DFT results

crystal  symmetry  system  functional  remark  calculated lowest direct band-gap energy E_dir [eV]  measured
LiF₂H  R-3m, rhombohedral  -  GW (G₀W₀@PBE)  -  12.49  -
GeSi2  Imm2  -0.8% biaxial strain in the (001) plane  HSE06@PBE  -  1.662  -
Cs2NaAlCl6  Fm-3m  -  PBEsol  -  4.106  -
zinc-blende CuCl  F-43m, cubic  under uniaxial strain of -2% in the [001] direction  LDA  -  0.508  unstrained CuCl (F-43m): band gap = 3.4 eV (direct)
orthorhombic tridymite (SiO₂)  C222₁, orthorhombic  under uniaxial strain of +1.5% in the [100] direction  PBEsol+D3  -  5.997  unstrained SiO2 (P42/mnm): optical gap = 8.75 eV (single crystal, 290 K, optical absorption threshold)
cubic ZrO2  Fm-3m  -  GW (G₀W₀@LDA)  -  5.364  ZrO2 (monoclinic, P21/c): smallest direct gap = 5.3 eV (electron energy loss spectroscopy)
marcasite-type FeSe₂  Pnnm, orthorhombic  under uniaxial strain of -1.2% in the [010] direction  GW (G₀W₀@PBE)  doubtful  0.689  -
ZrSe₂  -  atomically thin sheet  r²SCAN  -  1.456  -
elpasolite Cs₂NaInCl₆  -  -  GW (G₀W₀@PBE)  -  5.727  optical gap = 4.9 eV (powder, UV-vis absorption)
BaSrTi₂O₆  Amm2, orthorhombic  -  r²SCAN  -  2.602  BaSrTi2O6 (alloy, Pm-3m): smallest direct gap = 3.96 eV (film, optical transmittance)
ScInSnSiO₇  P1, triclinic  -  HSE06  -  4.659  -
HgZnSnSe₂S₂  C2, monoclinic  -  PBEsol  -  0.815  -
CaMgF₄  Cmmm, orthorhombic  [100] axis strained by +3.6%, remaining dimensions unchanged  PBEsol  -  6.548  -
InAl₃O₆  R3, rhombohedral  -  GW (G₀W₀@PBE)  -  5.638  -
GeS₂  P4₂/nmc, tetragonal  -  LDA+SOC  -  1.118  -
SnGeO4  Cmmm  -  rev-vdW-DF2  -  0.427  -